First-principles data

* MnIO4 (space group Pnma, no. 62): PBE+U average volume per atom 13.9 Å3/atom
* GaVC2 (space group R3m), on the lattice of AlVC2: DFT (PBE) average nearest-neighbor distance 1.904 angstrom, ⟨d⟩ from the Ga site to its 4 NNs 2.024 angstrom
* cooperite (platinous sulfide), biaxially strained by -2% in the (001) plane: GFN1-xTB (tight binding) (remark: doubtful: it relaxed to a cell whose proportions differ from the given one's by over 8%) strain energy E_s 3.911 meV per atom, ⟨σ_∥⟩ (tension positive) -1.576 GPa
* Al2TaNbS8 (space group C2, no. 5), biaxially strained by +1.5% in the (001) plane: DFT (PBEsol) average volume per atom 25.1 Å3/atom
* ZrCo6Ge6 (space group P6/mmm, no. 191), applied [0001]–[1-100] shear of +4.5%: DFT (PBEsol) D(E) averaged from about 0.4 eV below to about 0.4 eV above E_F 0.783 states/eV per atom
* TeF4 (space group P212121), +1.5% shear strain between [001] and [010]: PBEsol+D3(BJ) calculated energy band gap 3.74 eV
* orthorhombic zinc silicon nitride: r2SCAN meta-GGA electron effective mass m* 0.34 mₑ
* Hg4S2SeTe (space group P3m1, no. 156): DFT (PBE) softest optical mode frequency at q = 0 (negative if unstable) 13.15 cm-1
* GaBP2 (space group P3m1, no. 156), biaxially strained by -0.5% in the (0001) plane: GW (G0W0@PBEsol) calculated energy band gap 0.92 eV
* MgCuCl4, sheet: DFT (PBE) highest spin magnetic moment among all atomic sites 0.525 μB
* ordered Si0.5Ge0.5 (space group P-6m2, no. 187), biaxially strained by -0.5% in the (10-10) plane: Tersoff (force field) (remark: without LO-TO splitting) highest Γ-point phonon frequency 509 cm-1; vs experiment: Si0.5Ge0.5 (diamond-type random alloy, Fd-3m): highest zone-centre phonon 490 cm⁻¹ (film, 300 K, Raman scattering)
* GaAlSe3 (space group Cm, no. 8): PBE+D3(BJ) electron effective mass m* 0.19 mₑ